Simulation summary

Crystal & Symmetry & Functional & Remark & Calculated band gap E_g [eV] & measured \\
\hline
RhAgF₅ & C2/c & HSE06 & - & 0.4 & - \\
CsPrW2O8 & C2/c & HSE06 & 4f levels left out & 5.2 & - \\
PaCrMgO₆ & C2 & HSE06 & - & 2.0 & - \\
IrO₃ & R3̄c & HSE06 & - & 0.0 & - \\
FeMn₃Nb₂ & P6₃/mmc & r2SCAN & - & 0.0 & - \\
CuC₃N₃H₄Br & P1̄ & HSE06 & - & 3.9 & - \\
MgGeN₂ & Cm & HSE06 & - & 2.8 & MgGeN2 (Pna21): band gap 4.28 eV (film, optical transmittance) \\
PaLi₂Rb₂S₄ & C2/m & HSE06 & - & 2.2 & - \\
C₁₂H₆N₄ & C2/c & r²SCAN+rVV10 & - & 4.3 & - \\
SrRbAsS₄ & P2₁/m & HSE06 & - & 3.1 & - \\
Ti3Fe5B2 & P4/mbm & r2SCAN & - & 0.0 & - \\
ErDy₂SmN₄ & P2/m & HSE06 & 4f levels left out & 0.8 & - \\
NpCaP₂ & R3̄m & HSE06 & - & 1.1 & - \\
ScCaH₅ & C2/c & HSE06 & - & 2.1 & - \\
PdAgBr₄ & C2/c & HSE06 & - & 1.0 & - \\
Mo₂CaO₄ & Fd3̄m & HSE06 & - & 2.9 & - \\
Na2TlScBr6 & R3 & HSE06 & - & 4.0 & - \\
ReTl₂F₆ & P3̄m1 & HSE06 & - & 4.0 & - \\
FeSO₄·4H₂O & P2₁/c & r²SCAN+U+rVV10 & - & 3.6 & - \\
UCs₂S₃ & C2/m & HSE06 & - & 2.5 & - \\
Pt₃Se₂ & R32 & HSE06 & - & 0.0 & - \\
ScBa₃P₃ & P2₁/c & HSE06 & - & 2.0 & - \\
Ni₂CaP₂ & I4/mmm & HSE06 & - & 0.0 & - \\
SbClF3 & Pm & HSE06 & - & 4.0 & - \\